Calculations on KHgUCl6 (P-31c) with r2SCAN+rVV10 yield a V/N of 34.6 Å³ per atom.
Calculations on tetragonal Rb2MoI2Cl4 (I4/mmm, No. 139) with r2SCAN+U+rVV10 yield a V/N of 32.4 Å³ per atom.
Calculations on monoclinic Cs2Co(SO4)2·6H2O (P2_1/c, No. 14) with r2SCAN+U yield a V/N of 11.7 Å³ per atom.
Experimentally, C6H8CaO7 (C2/m) has a volume of 9.95 Å³/atom (100 K, diffraction). With r2SCAN+rVV10, we obtain for monoclinic C6H8CaO7 (C2/m, No. 12) a V/N of 9.5 Å³ per atom.
Calculations on trigonal Rb2KRhCl6 (P-3m1, No. 164) with r2SCAN+rVV10 yield a V/N of 31.4 Å³ per atom.
With r2SCAN+U, we obtain for TlInNpBr6 (P42nm) a V/N of 41.5 Å³ per atom.
Calculations on orthorhombic Cs2MgZnAs2 (Ibam, No. 72) with r2SCAN+rVV10 yield a V/N of 28.8 Å³ per atom.
Calculations on orthorhombic K5PaF9 (Cmc2_1, No. 36) with r2SCAN yield a V/N of 17.4 Å³ per atom.
Calculations on BaPtZnSn2 (P4/nmm) with r2SCAN yield a V/N of 24.9 Å³ per atom.
With r2SCAN, we obtain for tetragonal MgMnRh14 (P4/mmm, No. 123) a V/N of 13.8 Å³ per atom.
Calculations on orthorhombic Fr2As2P (Fmmm, No. 69) with r2SCAN+rVV10 yield a V/N of 39.5 Å³ per atom.
With r2SCAN, we obtain for Mg3Pd12In (P4/mmm) a V/N of 15.4 Å³ per atom.
Calculations on Cr2Mn (Cmcm) with r2SCAN yield a V/N of 13.8 Å³ per atom.
Calculations on trigonal RbLaCdCl6 (P-31c, No. 163) with r2SCAN+rVV10 yield a V/N of 32.9 Å³ per atom.
With r2SCAN+U, we obtain for tetragonal TlNiTeO6 (P4_2nm, No. 102) a V/N of 11.9 Å³ per atom.
With r2SCAN+rVV10, we obtain for C7H6O4 (P-1) a V/N of 8.9 Å³ per atom.
With r2SCAN, we obtain for PrMoO4Br (P-1) a V/N of 19.4 Å³ per atom.
Calculations on cubic V6NiSi (Pm-3, No. 200) with r2SCAN yield a V/N of 12.7 Å³ per atom.
Calculations on orthorhombic Hf6RuZn5 (Cmmm, No. 65) with r2SCAN yield a V/N of 17.5 Å³ per atom.
With r2SCAN, we obtain for monoclinic CdAl2TeO6 (C2/c, No. 15) a V/N of 12.7 Å³ per atom.
Calculations on tetragonal Cu2CrSiS4 (I-42m, No. 121) with r2SCAN yield a V/N of 18.2 Å³ per atom.
With r2SCAN, we obtain for rhombohedral CsK3Au4 (R-3m, No. 166) a V/N of 32.7 Å³ per atom.
Experimentally, LaZn (Pm-3m) has a volume of 26.37 Å³/atom (diffraction). Calculations on orthorhombic LaZn (Cmcm, No. 63) with r2SCAN yield a V/N of 26.9 Å³ per atom.
With r2SCAN, we obtain for Eu(OH)Br (C2/m) a V/N of 20.1 Å³ per atom.